Sn2TaS5Se (No. 156) by PBE+D3(BJ) → enthalpy of formation -0.65 eV per atom
Al5P4As (No. 82) by GFN1-xTB (tight binding) → G_Hill 36.59 GPa, Young's modulus E in the Hill approximation 93.40 GPa, stiffness matrix element C11 110.0 GPa, stiffness matrix element C12 45.07 GPa, stiffness matrix element C13 53.59 GPa, stiffness matrix element C33 101.8 GPa
TaSbO5 (No. 51) by vdW-DF-cx → lowest zone-center optical phonon frequency (negative if imaginary) -120.7 cm⁻¹
Pb2InCsF6 (No. 146) by DFT (PBE) (remark: doubtful) → c-axis lattice parameter 16.11 Å
Cd5ZnP2BiAs (No. 38) by LDA (VWN) → theoretical energy gap 0.00 eV
In6SbAs2P3 (No. 157), ε_biax = +1% in the (0001) plane by DFT (PBE) → lowest zone-center optical phonon frequency (negative if imaginary) 43.19 cm⁻¹
MnAg2Sn (Fm-3m) by DFT (PBE) → enthalpy of formation 0.16 eV per atom
tungsten trisulfide (No. 113) by PBE+D3(BJ) → volume 30.0 A^3/atom
FeMoPBi (No. 156), [0001], [1-100] shear strain component = +3.38% by DFT (PBE) → density of states at the Fermi level 1.065 states/eV per atom, mean Fermi speed 2.162 10⁵ m/s, spin polarisation of the electronic states near the Fermi level -45.26 %, largest local spin magnetic moment μ_spin 1.190 Bohr magnetons
GeBrI, two-dimensional structure by DFT (PBEsol) → average nearest-neighbor distance 2.861 Å, geometric thickness (center to center of the outermost atoms) 3.316 Å, lattice constant a 4.089 Å, average of the 6 shortest interatomic distances from the Ge site 2.887 Å
BST50 (No. 123), ordered P4/mmm structure with 67% unlike-atom pairs by DFT (PBE) (remark: doubtful: it includes the strain energy of another functional's geometry) → configurational energy relative to the ordered P4/mmm structure containing 33% unlike pairs 3.754 meV atom⁻¹
GaInP2 (No. 160), constrained to the InGaAs2 lattice by DFT (r2SCAN) → average nearest-neighbor distance 2.495 Å, average of the 4 shortest interatomic distances from the P site 2.554 Å
Al2Ni (No. 164) by DFT (PBEsol) → lowest zone-center optical phonon frequency (negative if imaginary) 171.1 cm⁻¹
Zr2Si3C2Ge3 (No. 160) by PET-OMat-S (machine-learned potential) → enthalpy of formation 0.16 eV per atom
Al4Se3S (No. 156) by PBE0@PBE → theoretical Eg (direct) 3.750 eV
PdPtTi2Si4 (No. 6), under uniaxial strain of -2% in the [010] direction by DFT (r2SCAN) → lattice constant a 4.747 Å, lattice constant b 3.692 Å, c-axis lattice parameter 6.724 Å, theoretical density 7.181 g cm⁻³, average nearest-neighbor distance 2.442 Å, minimum first-shell coordination distance d_min of Ti 2.445 Å
Hg5SSe4 (No. 160), under uniaxial strain of +2% in the [0001] direction by Stillinger-Weber (force field) → volume 27.7 A^3/atom
rutile tin dioxide (No. 136), ε_biax = -1% in the (001) plane by MACE-MPA-0 (machine-learned potential) → volume 12.4 A^3/atom [measured: unstrained SnO2 (P42/mnm): volume = 11.91 Å³/atom (diffraction)]
cubic SRO (No. 221) by AM05 → spin polarisation of the electronic states near the Fermi level 10.77 %
1H-CaAlSi (P-6m2), +1.5% biaxial strain in the (0001) plane by DFT (PBE) (remark: without LO-TO splitting) → highest phonon wavenumber at q = 0 (without LO–TO splitting) 417 cm⁻¹
Fe2PtNi9 (Cmmm) by EAM (force field) → volume 11.1 A^3/atom
VMnLiF6 (No. 102), ε_biax = -0.75% in the (110) plane by DFT (PBEsol) → volume 11.3 A^3/atom [measured: unstrained VMnLiF6 (P42nm): volume = 11.72 Å³/atom (293 K, diffraction)]
La2YLuO6 (Pm), on the lattice of La2YScO6 by HSE03 → theoretical Eg (direct) 4.451 eV
InMn3Ti3Sb (No. 38) by PET-OMat-S (machine-learned potential) → G_Hill 44.55 GPa, Young's modulus E in the Hill approximation 112.3 GPa, Poisson's ratio (Hill) 0.260, polycrystalline longitudinal sound velocity 4.486 km s⁻¹, transverse sound velocity vt of the polycrystalline aggregate 2.554 km s⁻¹, Debye characteristic temperature from elastic data 331.6 K
ZrTiNbN3 (Imm2), +1.6% biaxial strain in the (001) plane by MACE-MPA-0 (machine-learned potential) → volume 11.2 A^3/atom
Li2MnCoP2 (P-4m2), +0.5% biaxial strain in the (001) plane by MACE-MPA-0 (machine-learned potential) → ΔE vs. the undeformed cell 0.311 meV atom⁻¹, average in-plane stress (σxx + σyy)/2 (tensile > 0) 0.724 GPa
Na4BrCl3 (No. 221), ε_biax = +4.5% in the (001) plane by DFT (PBE) → ΔE vs. the undeformed cell 11.33 meV atom⁻¹, average in-plane stress (σxx + σyy)/2 (tensile > 0) 1.682 GPa
α-Sn (Fd-3m) by DFT (PBEsol) → volume 34.8 A^3/atom [measured: volume = 34.19 Å³/atom (diffraction)]
Co3Fe4Mn (No. 6), under uniaxial strain of -0.5% in the [001] direction by DFT (PBE) → N(E) within ~0.2 eV of EF 0.867 states/eV per atom, spin polarisation of the electronic states near the Fermi level 3.34 %, largest local spin magnetic moment μ_spin 2.585 Bohr magnetons
SnCdO2 (No. 99) by PBE+rVV10L → reciprocal of the direction-averaged inverse hole effective mass 0.805 m0
Pd2SrPAs (No. 99) by SevenNet-l3i5 (machine-learned potential) → volume 19.3 A^3/atom
GeSi3O8 (No. 5) by DFT (PBE) → volume 14.6 A^3/atom